Computed values

[r²SCAN+rVV10] trigonal KPd3Te3 (P31m): magnetic moment per atom = 0.00 μ_B/atom
[HSE06] trigonal F6PbTl2 (P-3m1): theoretical electronic band gap = 4.23 eV
[r2SCAN] chalcopyrite CuGaS2 (I-42d): r2SCAN-calculated ε_inf = 7.33 [expt.: electronic permittivity 6.15 (298 K)]
[r²SCAN+D4] rhombohedral P4S10 (R3): magnetic moment per atom = 0.00 μ_B/atom
[r²SCAN+U+rVV10] monoclinic FeMnO2 (C2/m): formation energy from the elements = -1.71 eV per atom
[HSE06] orthorhombic AcFeO3 (Imma): theoretical lowest direct bandgap = 3.74 eV, theoretical density = 8.75 g cm⁻³, formation energy with respect to competing phases = -89 meV atom⁻¹
[r2SCAN] orthorhombic CuKS3Zr (Cmcm): rigidity modulus = 28 GPa, Young's modulus = 69 GPa
[r2SCAN] rhombohedral Au3Ca2Zn14 (R3m): magnetic moment per atom = 0.00 μ_B/atom
[r²SCAN+rVV10] CaPtTeO6 (P312): compression modulus = 120 GPa
[r²SCAN+rVV10] tetragonal Al2BaSe4 (P4/nbm): formation energy from the elements = -1.52 eV per atom
[r²SCAN+rVV10] monoclinic C4Mg3N8Tl2 (C2/m): theoretical density = 4.66 g cm⁻³, formation energy with respect to competing phases = 38 meV atom⁻¹, atomization energy per atom = 5.20 eV per atom
[r2SCAN] hexagonal N2NiW (P6_3/mmc): compression modulus = 296 GPa
[PBE] BaI2 (Pnma): formation energy from the elements = -1.80 eV per atom [expt.: BaI2 (PbCl2 type, Pnma): formation enthalpy -605 kJ/mol]
[PBEsol] α-MnNaO2 (C2/m): theoretical lowest direct bandgap = 1.47 eV
[PBE] tetragonal PbPt2Y2 (P4/mbm): magnetic moment per atom = 0.00 μ_B/atom
[r²SCAN+U+rVV10] trigonal Br6FeIr (P-31c): theoretical electronic band gap = 1.19 eV
[a Pourbaix diagram (r²SCAN+U, with tabulated energies of ions and oxides)] monoclinic Fe4O11Sr4 (C2/m), pH: 7: Gibbs free energy relative to the stable Pourbaix phases at 1.23 V and pH 7 = 0.31 eV per atom, dissolved plus gaseous atom fraction on an O- and H-free basis (pH = 7, E = 1.23 V) = 50 %, volume ratio of oxygen-containing solid products to the parent phase at pH 7 and 1.23 V = 0.4
[r²SCAN, on the structure from HSEsol] triclinic CuP3Rb2S9 (P1): high-frequency dielectric constant calculated with r2SCAN = 3.89
[HSE06] hexagonal Br2LiSc (P6_3/mmc): theoretical electronic band gap = 0.60 eV
[HSE06] wolframite-type FeO4V: theoretical electronic band gap = 2.82 eV [expt.: FeO4V (phase I, P-1): band gap 2.1 eV]
[r2SCAN] orthorhombic Cr2CsNS2 (Pmm2): theoretical lowest direct bandgap = 0.51 eV
[r²SCAN+rVV10] monoclinic BBeBrO2 (P2_1): formation energy from the elements = -2.19 eV per atom
[HSE06] Pb2MgF6 (I4/mmm): mean atomic volume = 13.7 A^3/atom
[r²SCAN+U] monoclinic CoO6Sr2W: theoretical density = 6.83 g cm⁻³, formation energy with respect to competing phases = -39 meV atom⁻¹